Within r2SCAN, C1 N1 Nb2 in P4/mmm (+0.5% (001) biaxial strain) is found to have a V/N of 11.1 Å3/atom.

Within GFN1-xTB (tight binding), cubic aluminium arsenide is found to have a V/N of 21.7 Å3/atom. As measured, it has a volume of 22.67 Å³/atom (diffraction).

Hf3 Pb1 Se8 in Cmmm was studied in PBEsol, where its V/N equals 26.8 Å3/atom.

Within PBEsol, Ga2NP in P3m1 (+1.5% biaxial strain in the (0001) plane) is found to have a V/N of 15.8 Å3/atom.

Within PBE, ordered Na₀.₅Li₀.₅I₃O₈ in P4̄ (+1.6% (100) biaxial strain) (remark: doubtful: the cells may differ in a second way, such as a distortion that only some of them made, so their differences needn't come from the stated change) is found to have a V/N of 16.9 Å3/atom.

Within PBE, ZrTiSi4 in Amm2 (-1% uniaxial strain along [010]) is found to have a V/N of 15.5 Å3/atom.

Pb2ZrTiO6 in Amm2 was studied in PBEsol, where its V/N equals 13.6 Å3/atom.

C1 Ge1 Si6 in Cm (-3.6% (100) biaxial strain) was studied in PET-MAD-S 1.6 (machine-learned potential), where its V/N equals 17.1 Å3/atom.

Within PBEsol, N11 Na3 V6 in P4bm (at 2.5 GPa) is found to have a V/N of 13.2 Å3/atom.

Within PBE, Si2 Sn1 in Imm2 is found to have a V/N of 25.1 Å3/atom.

Within r2SCAN, ordered SnS₀.₅Se₀.₂₅Te₀.₂₅ in Pmmm is found to have a V/N of 27.3 Å3/atom.

Within PBEsol, Ba1 Mo6 S8 in R3̄ (-0.8% (0001) biaxial strain) is found to have a V/N of 18.7 Å3/atom. As measured, unstrained Ba1 Mo6 S8 (R-3) has a volume of 19.54 Å³/atom (177 K, diffraction).

Within r2SCAN, Si8 Ta1 W2 Zr1 in C222 is found to have a V/N of 14.6 Å3/atom.

face-centered cubic platinum was studied in rev-vdW-DF2, where its V/N equals 15.5 Å3/atom. In the lab, it shows a volume of 15.09 Å³/atom (diffraction).

Within PBEsol, NbAg in Pmma is found to have a V/N of 16.9 Å3/atom.

PdTeSe in P21/c (+0.8% uniaxial strain along [001]) was studied in SevenNet-0 (machine-learned potential) (remark: doubtful: this method may have relaxed the cell to another structure than the given one), where its V/N equals 22.8 Å3/atom.

Ba2 Nb1 O6 Sc1 in P4/mmm was studied in r2SCAN, where its V/N equals 14.1 Å3/atom.

Cu1 O6 Zn5 in Cm was studied in MACE-MPA-0 (machine-learned potential), where its V/N equals 12.4 Å3/atom.

Within RPBE, rock-salt RbCl in Fm-3m is found to have a V/N of 41.2 Å3/atom. In experiments on RbCl (Fm-3m), the volume is 35.60 Å³/atom (diffraction).

Within MACE-MPA-0 (machine-learned potential), ordered Sn₀.₂₅Ge₀.₁₂₅Si₀.₆₂₅ in Cm (under uniaxial strain of -1% in the [100] direction) is found to have a V/N of 24.1 Å3/atom.

ordered Si₀.₅Ge₂.₅N₄ in Pm was studied in r2SCAN, where its V/N equals 12.0 Å3/atom.

Within LDA, Bi1 Ga1 In2 P2 in P3m1 (-1% (0001) biaxial strain) is found to have a V/N of 26.2 Å3/atom.

Within CHGNet 0.3.0 (machine-learned potential), GeSi3 in P3m1 is found to have a V/N of 21.2 Å3/atom.

A-type dipraseodymium trioxide in P3̄m1 was studied in SevenNet-l3i5 (machine-learned potential), where its V/N equals 16.2 Å3/atom. Experimentally, Pr2O3 (P321) has a volume of 15.40 Å³/atom (diffraction).

HfN in P63/mmc (-1% biaxial strain in the (0001) plane) was studied in PET-MAD-S 1.6 (machine-learned potential), where its V/N equals 11.3 Å3/atom. In the lab, unstrained HfN (Fm-3m) shows a volume of 11.53 Å³/atom (diffraction).

Mn1 O3 Zn2 in Cm was studied in rigid-ion Morse (force field), where its V/N equals 12.4 Å3/atom.

Within PBE+D3(BJ), Mo1 S3 Se1 Ta1 in P3m1 is found to have a V/N of 18.7 Å3/atom.

ordered AlP₀.₂₅Sb₀.₂₅As₀.₅ in I4̄ was studied in r2SCAN, where its V/N equals 23.7 Å3/atom.

rutile (titanium(IV) oxide) (under uniaxial strain of +4.5% in the [110] direction) was studied in r2SCAN, where its V/N equals 10.8 Å3/atom. In experiments on unstrained TiO2 (P42/mnm), the volume is 10.40 Å³/atom (diffraction).

cubic perovskite strontium hafnium oxide (at 5 GPa) was studied in SevenNet-l3i5 (machine-learned potential), where its V/N equals 13.8 Å3/atom.

bismuth oxyselenide in I4/mmm was studied in MS2, where its V/N equals 18.3 Å3/atom. When it is measured, the volume is 18.49 Å³/atom (diffraction).

Within r2SCAN, Nb1 Si4 Ti1 in Pmma (-4.5% (001) biaxial strain) is found to have a V/N of 13.8 Å3/atom.